Computed values

LiF (Fm-3m)
functional: r2SCAN
volume: 8 Å³ per atom
experiment: volume = 8.17 Å³/atom (diffraction)

tetragonal SnF₂ (P4/nmm)
functional: r2SCAN
volume: 21 Å³ per atom
experiment: SnF2 (P212121): volume = 18.11 Å³/atom (diffraction)

tetragonal KNa₄I₄Cl (I4/m)
functional: r2SCAN+rVV10
volume: 33 Å³ per atom

SrSnP (P4/nmm)
functional: r2SCAN
volume: 29 Å³ per atom

monoclinic Li₂AgBiSe₃ (Cc)
functional: r2SCAN+rVV10
volume: 23 Å³ per atom

La2IrI (R-3m)
functional: LDA
volume: 30 Å³ per atom

TlLuTe2 (R-3m)
functional: r2SCAN+rVV10
volume: 33 Å³ per atom

tetragonal Zr₂Ag₂Al (I4/mmm)
functional: r2SCAN
volume: 19 Å³ per atom